In₄AlP₅ (Imm2, #44) | GGA-PBE | calculated minimum direct band gap: 0.827 eV; vs experiment: Al0.2In0.8P (P63mc): band gap = 1.8 eV (nanostructure, 300 K, broad cathodoluminescence peak assigned to the shell)
LuInN₂ (P3m1, #156), using the ScInN₂ cell parameters | HSE | calculated minimum direct band gap: 2.454 eV
YTaO4 (P-4m2), at 6 GPa | GGA-PBEsol | calculated minimum direct band gap: 2.911 eV; vs experiment: YTaO4 (C2/c) at ambient pressure: optical gap = 5.0 eV (single crystal, absorption edge from Tauc plots of polarized transmittance)
Cs2InBiF6 (Fm-3m) | DFT-LDA | calculated minimum direct band gap: 1.425 eV
Ge2CO2, sheet, -3% biaxial strain in its plane | PBE0@PBE | calculated minimum direct band gap: 3.971 eV
Hf₃ZrS₈ (Pmm2, #25) | revPBE | calculated minimum direct band gap: 0.810 eV
YScAlInN₄ (Cm, #8) | RPBE | calculated minimum direct band gap: 1.766 eV
KAuSeO₆ (P312, #149), pressure: 4 GPa | GGA-PBE | calculated minimum direct band gap: 1.547 eV
Ge3Si (P63mc) | PBE0 | calculated minimum direct band gap: 1.524 eV
Zn4S3Te (Cm), at 8 GPa | B3PW91 | calculated minimum direct band gap: 2.306 eV
diamond-cubic Ge (Fd-3m) | HSE | calculated minimum direct band gap: 0.271 eV
GeSi₅N₈ (I4̄, #82), pressure: 4 GPa | GLLB-SC | calculated minimum direct band gap: 6.088 eV
Pb2ZrGeN4 (Cm), at 15 GPa | GGA-PBE | calculated minimum direct band gap: 1.947 eV
SnPtS₄ (P3m1, #156), uniaxial [112̄0] strain of -2.4% | GW (G0W0@LDA) | calculated minimum direct band gap: 2.105 eV
Sc3GaN4 (P4/mmm) | HSE | calculated minimum direct band gap: 1.230 eV
LiAgClBr (P4/mmm, #123), under biaxial strain of -1.2% in the (100) plane | PBE0@PBE | calculated minimum direct band gap: 5.098 eV
TiSi₂O₆ (C222, #21) | HSE | calculated minimum direct band gap: 5.957 eV
ScCl3 (P63/m) | rev-vdW-DF2 | calculated minimum direct band gap: 3.100 eV
Pb4SSeTe2 (P2/m) | HSEsol | calculated minimum direct band gap: 0.952 eV
Li₂ZrWO₆ (R3, #146) | vdW-DF-cx | calculated minimum direct band gap: 3.179 eV
BaSrZr2O6 (Amm2) | HSEsol | calculated minimum direct band gap: 5.103 eV
rhombohedral Ba₂BiTaO₆, under biaxial strain of -0.8% in the (0001) plane | B3LYP+D3(BJ)-ATM | calculated minimum direct band gap: 4.081 eV; vs experiment: Ba2BiTaO6 (R-3): band gap = 3.2 eV (film, 40 nm, optical absorption)
Ba₃ZrTi₂O₉ (P4/mmm, #123), [110]–[001] shear strain: +4.5% | optB88-vdW | calculated minimum direct band gap: 1.849 eV
delta-V₂O₅ (C2/c, #15) | GGA-PBE | calculated minimum direct band gap: 1.469 eV; vs experiment: V2O5 (Pmmn): smallest direct gap = 2.3 eV (powder, diffuse reflectance)